First-principles data

| formula | space group | functional | remark | ω_max(Γ) [cm⁻¹] | measured |
|---|---|---|---|---|---|
| NiCuAl | Imma | EAM (force field) | without LO-TO splitting | 362 | - |
| TaMnAl2 | P4/mmm | HSEsol | doubtful: it relaxed to a cell whose proportions differ from the given one's by over 8%; without LO-TO splitting | 292 | - |
| Co₂ReGe | #225 | SevenNet-l3i5 (machine-learned potential) | without LO-TO splitting | 208 | - |
| FeZrYGe₂ | #12 | DFT-PBEsol | without LO-TO splitting | 323 | - |
| UCs₂O₂Cl₄ | #12 | DFT-PBEsol | without LO-TO splitting | 885 | highest zone-centre phonon = 922 cm⁻¹ (infrared spectroscopy) |
| La₂SmO₄Cl | #123 | DFT (r2SCAN) | without LO-TO splitting | 540 | - |
| FeAg₂Se₂O₆ | #166 | MACE-MPA-0 (machine-learned potential) | not the ground state; without LO-TO splitting | 744 | - |
| LaCuAuSn2 | I-4m2 | PET-OMAD-S (machine-learned potential) | without LO-TO splitting | 197 | - |
| Al₆Pt₅ | #71 | MACE-MPA-0 (machine-learned potential) | without LO-TO splitting | 318 | - |
| La3Ru2Si3 | C2/m | PET-OMat-S (machine-learned potential) | without LO-TO splitting | 418 | - |
| Co₃ScB₂ | #191 | DFT (r2SCAN) | without LO-TO splitting | 677 | - |
| Zn3In2Se6 | R3 | DFT-PBEsol | without LO-TO splitting | 235 | - |
| In₂Ni₂Sr | #12 | DFT (r2SCAN) | without LO-TO splitting | 223 | - |
| ordered ZnSe₀.₁₂₅Te₀.₈₇₅ | #25 | DFT-PBEsol | without LO-TO splitting | 205 | - |
| Ta₂Sr₃NaO₉ | #164 | MACE-MPA-0 (machine-learned potential) | without LO-TO splitting | 817 | - |
| Al₃Co₄Si | #123 | DFT-PBEsol | without LO-TO splitting | 416 | - |